Simulation summary

We ran r2SCAN on MnCuAs (Pnma) and found that its formation energy from the elements is -0.2 eV per atom. We ran r2SCAN on MgCdSi2Se6 (C222) and found that its formation energy from the elements is -0.7 eV per atom. We ran r2SCAN on BaAuSi (Pmmm) and found that its formation energy from the elements is -0.7 eV per atom. We ran PBEsol on BaPtGa (P213) and found that its formation energy from the elements is -0.8 eV per atom. When TiVRe2 (Fm-3m) is calculated with r2SCAN+rVV10, the formation energy from the elements is -0.5 eV per atom. When LuPS (Pnma) is calculated with r2SCAN, the formation energy from the elements is -1.7 eV per atom. When Th4H3(NH2)N4 (P1) is calculated with r2SCAN+rVV10, the formation energy from the elements is -1.3 eV per atom. We ran r2SCAN on LaYO2Br2 (P4mm) and found that its formation energy from the elements is -3.2 eV per atom. When K3SrAlO4 (C2) is calculated with PBE, the formation energy from the elements is -2.0 eV per atom. When Pb2HgO2Cl2 (C2/m) is calculated with r2SCAN+rVV10, the formation energy from the elements is -1.2 eV per atom. We ran HSE06+D3 on TlCuAl2Te4 (I-4m2) and found that its formation energy from the elements is -0.4 eV per atom. When TmPdGa2 (Cmcm) is calculated with r2SCAN, the formation energy from the elements is -0.9 eV per atom. When Ni4As3Te2 (R3m) is calculated with r2SCAN, the formation energy from the elements is -0.3 eV per atom. We ran r2SCAN on ErZrOs2 (P4/mmm) and found that its formation energy from the elements is -0.4 eV per atom. When Ni3Ti-type ZrPd3 is calculated with r2SCAN, the formation energy from the elements is -0.8 eV per atom. In the lab, ZrPd3 (P63/mmc) shows a formation enthalpy of -337.6 kJ/mol, or -0.8747 eV/atom (powder, direct synthesis calorimetry). When Na2CaGeO4 (P-421c) (spin-unpolarized) is calculated with r2SCAN, the formation energy from the elements is -2.2 eV per atom. When Ni4Si3 (Immm) is calculated with r2SCAN, the formation energy from the elements is -0.4 eV per atom. When YRh2B2C (I4/mmm) is calculated with r2SCAN, the formation energy from the elements is -0.7 eV per atom. When CsRh2Se2 (I4/mmm) is calculated with PBE, the formation energy from the elements is -0.5 eV per atom. When 2H-CuInO2 (P63/mmc) is calculated with r2SCAN, the formation energy from the elements is -1.3 eV per atom. When BaAl4 (I4/mmm) is calculated with PBE, the formation energy from the elements is -0.2 eV per atom. Experiment gives it a formation enthalpy of -28 kcal/mol (298 K). When PbSbF9 (C2/c) is calculated with optB86b-vdW, the formation energy from the elements is -2.1 eV per atom. When ZrCu3As2 (P-3m1) is calculated with r2SCAN, the formation energy from the elements is -0.3 eV per atom. When WPt (Pmma) is calculated with PBE, the formation energy from the elements is -0.2 eV per atom. When BaAsS3 (P21/c) is calculated with r2SCAN+rVV10, the formation energy from the elements is -1.1 eV per atom. We ran r2SCAN on Tb2ThNi2 (C2/m) and found that its formation energy from the elements is -0.3 eV per atom. We ran r2SCAN on Cu2MnIn (Fm-3m) and found that its formation energy from the elements is -0.1 eV per atom. We ran PBE on BaRu2Ge2 (Fddd) and found that its formation energy from the elements is -0.5 eV per atom. When SrS2 (I4/mcm) is calculated with r2SCAN+rVV10, the formation energy from the elements is -1.7 eV per atom. We ran r2SCAN+rVV10 on LiSc2Po2Te2 (P-3m1) and found that its formation energy from the elements is -1.1 eV per atom. We ran BEEF-vdW on AcIrGaSn2 (P4/nmm) and found that its formation energy from the elements is -0.5 eV per atom. When ScThN2 (R-3m) is calculated with r2SCAN, the formation energy from the elements is -1.8 eV per atom.